NbSeTe (space group P63mc), freestanding sheet, 3-layer stack by PBE+D3(BJ) (remark: doubtful) → work function 5.01 eV
AlFe2B2 MAB phase, (100) facet, slab thickness = 7.2 Å by r2SCAN (remark: doubtful) → work function 4.65 eV
1T-TaSe2 (space group P-3m1), freestanding sheet, number of layers: 1 by rev-vdW-DF2 → work function 4.86 eV; vs measured: TaSe2 (P63/mmc): work function 5.5 eV (film, 4 layers, in-situ ultraviolet photoemission)
WSTe (space group Pm), freestanding sheet, 2-layer stack by optB88-vdW (remark: doubtful) → work function 4.19 eV